NaLi5Sn4 (R3m): calculated and measured properties

Volume
- calculated, r2SCAN meta-GGA: 22.27 Å³/atom
- expt.: 20.31 Å³/atom (diffraction)